Task: estimate the AM05 result for CSi5 [Amm2, orthorhombic].
Answer: density of states within about 0.4 eV of the Fermi energy 0.110 states/eV per atom

Q: What does PBE give for Nb4AsP3 [C2, monoclinic]?
A: The formation energy per atom is -0.95 eV atom⁻¹.

Q: What does MACE-MPA-0 (machine-learned potential) give for zinc-blende HgTe?
A: The VRH shear modulus G is 14.54 GPa, the Young's modulus (Voigt–Reuss–Hill average) is 38.70 GPa, the second-order elastic constant C11 is 49.34 GPa, the second-order elastic constant C12 is 32.47 GPa, the second-order elastic constant C44 is 20.94 GPa and the ν (Hill average) is 0.331.
Experimentally, it has a shear modulus of 14.7 GPa, a Young's modulus of 39.4 GPa (290 K, Hill average from single-crystal stiffnesses), a C11 of 54.8 GPa (zincblende, 290 K), a C12 of 38.1 GPa (zincblende, 290 K), a C44 of 21.2 GPa (cubic) and a Poisson's ratio of 0.35 (290 K, Hill average from single-crystal stiffnesses).

Task: estimate the r2SCAN+D3(BJ) result for AgP2SbSe6 [C2, monoclinic] (remark: doubtful).
Answer: hole eff. mass (directional harmonic avg.) 1.231 m0

Task: estimate the PBE+D3(BJ) result for a Sb-on-S substitution (Sb_S) (site 1 of 2) in MoSeS [P-3m1, trigonal] (site fraction 1/12).
Answer: lattice parameter a 3.226 angstrom, cell length c 24.77 angstrom, average distance from the dopant site to its 3 nearest neighbors 2.717 angstrom and ΔV/V (per-atom volumes) 0.872 %

Q: What does CHGNet 0.3.0 (machine-learned potential) give for the (10-10) surface of PdNi [R-3m] (6.1 Å film)?
A: The E_surf is 1.23 J m⁻².

Task: estimate the revPBE result for a two-dimensional crystal of α-PbO (1L).
Answer: electron affinity (EA) 1.84 eV

Task: estimate the PBE+D3(BJ) result for a two-dimensional crystal of BN.
Answer: average in-plane Young's modulus of the sheet 276.5 N/m

Q: What does SevenNet-l3i5+D3(BJ) (machine-learned potential) give for the CdAs(001) surface [Pbca, orthorhombic] (film 12.2 angstroms in thickness)?
A: The E_surf is 0.60 J m⁻².

Q: What does AM05 give for Pb4HfZrSn2O12 [Amm2, orthorhombic] (remark: doubtful: it includes the strain energy of another functional's geometry)?
A: The formation energy per atom is -1.93 eV atom⁻¹.

Q: What does PBEsol give for a neutral Sb monovacancy (V_Sb) in rock-salt YSb [Fm-3m, cubic] (Y-rich limit, 32-atom supercell)?
A: The E_form is 0.71 eV.

Q: What does r2SCAN+SOC give for the Ag2CuSn(100) surface [P2_1/m, monoclinic] (film 4.9 angstroms in thickness) (remark: doubtful)?
A: The density of states within about 0.2 eV of the Fermi energy is 0.347 states/eV per atom.

Q: What does PBE give for the Cu2HgZn(110) surface [Pmmm, orthorhombic] (film 8.6 angstroms in thickness)?
A: The density of states within about 0.2 eV of the Fermi energy is 0.342 states/eV per atom.

Task: estimate the PBE result for the (11-20) surface of InAl2Sb3 [P3m1] (6.7 Å film).
Answer: electron affinity (EA) 4.64 eV

Task: estimate the PBEsol result for IrPtCoAl3 [P4mm, tetragonal].
Answer: formation energy per atom -0.83 eV atom⁻¹

Q: What does r2SCAN+D3(BJ)-ATM give for N substituting for C (site 3 of 4) in Sn2Si3C4Ge [Cm] (1 in 12) (remark: doubtful: it includes the strain energy of another functional's geometry)?
A: The ΔE_sub is 0.23 eV.

Q: What does revPBE+D3(BJ) give for the Li2AgSb(100) surface [Cmcm, orthorhombic] (film 8.1 angstroms in thickness)?
A: The theoretical minimum direct band gap is 0.541 eV.

Task: estimate the r²SCAN result for InGa2AlO6 [R3].
Answer: theoretical widest band gap in the vicinity of the Fermi level 3.374 eV and theoretical HOMO-LUMO gap 3.374 eV

Task: estimate the PBE result for the Ga2Al2SiO8(001) surface [C2/m, monoclinic] (film 15.0 angstroms in thickness).
Answer: theoretical minimum direct band gap 1.671 eV

Task: estimate the PBEsol result for the (11-20) surface of TaNbFe4Al2 [R-3m] (6.3 Å film) (remark: doubtful).
Answer: E_vac − EF 4.67 eV

Q: What does LDA give for SiGe5N8 [Pm, monoclinic] (remark: doubtful: it includes the strain energy of another functional's geometry)?
A: The formation energy per atom is -0.50 eV atom⁻¹.

Q: What does PBE give for the IrCoNiSi6(100) surface [I4mm, tetragonal] (film 5.7 angstroms in thickness) (remark: doubtful: it includes the strain energy of another functional's geometry)?
A: The E_surf is 1.53 J m⁻².

Q: What does PBE give for a neutral O monovacancy (V_O) (site 2 of 8) in Hf2ZrTiO8 [Pm, monoclinic] (24-atom supercell)?
A: The average nearest-neighbor outward relaxation at the defect site is -0.114 angstrom and the max. displacement of host atoms is 0.226 angstrom.

Task: estimate the LDA result for O substituting for N in rock-salt ZrN [Fm-3m] (1 in 16) (remark: doubtful: it includes the strain energy of another functional's geometry).
Answer: ΔE_sub -1.29 eV